crystal	space group	case	functional	remark	result	experiment
BaGd2CoO5	Immm	-	GGA-PBEsol	-	unit-cell parameter a 3.683 Å; length of lattice vector b 5.776 Å; c lattice constant 11.50 Å	a = 3.77, b = 5.86, c = 11.62 Å (diffraction, on the paper's own axes)
PbF3	Fm-3m	-	r²SCAN	-	ΔEf -2.29 eV/atom	-
hexagonal BaAl3GaO7 (barium aluminum gallium oxide)	P6_3, No. 173	-	GGA-PBEsol	-	static dielectric constant κ 9.9	-
Heusler Co2FeSi	-	niobium replacing iron (Nb_Fe), 1 in every 8 substituted	MVS	doubtful	degree of spin polarisation around EF 23.06 %	-
tetragonal SrPdZnGe2 (strontium palladium zinc germanide)	I-4m2, No. 119	(1 0 0)-oriented surface, d_slab = 4.3 Å	r²SCAN+SOC	-	work function φ 3.26 eV	-
PdSe6I2	P-1	sheet, 4 layers	r²SCAN+D3(BJ)-ATM	-	me* 2.51 m_e	-
Cu2HgBr3I	P1	-	r²SCAN+D3(BJ)-ATM	-	calculated widest DOS gap near the Fermi level EF 0.598 eV; calculated E_LUMO − E_HOMO 0.598 eV	-
tetragonal CaPdAlSi2 (calcium palladium aluminum silicide)	I-4m2, No. 119	neutral silicon vacancy (V_Si), 45-atom cell, μi = μi(pure element)	SCAN+rVV10	doubtful: it includes the strain energy of another functional's geometry	ΔEf 1.23 eV	-
tetragonal AlZrTaO6 (aluminum zirconium tantalum oxide)	P4_2nm, No. 102	neutral interstitial oxygen (O_i), 36-atom cell, μi = μi(pure element)	MACE-MPA-0 (machine-learned potential)	-	ΔEf 1.60 eV	-
W3Mo2S10 (tungsten molybdenum sulfide)	-	neutral tungsten antisite on the molybdenum site (W_Mo) (site 1 of 2) in a sheet, 30-atom simulation cell	HSE06	-	E_vac − E_VBM 6.20 eV	-
Mg3V2O8	Cmce	Co substituting for Mg (site 1 of 2), 1 in 6	HSE06	-	substitution energy 2.58 eV	-
hexagonal Sc3Ru3Ge2Si	P-62m, No. 189	neutral ruthenium vacancy (V_Ru), 27-atom simulation cell	r²SCAN	-	mean radial displacement of the defect's first coordination shell (positive outward) -0.019 Å; max. displacement of host atoms 0.126 Å	-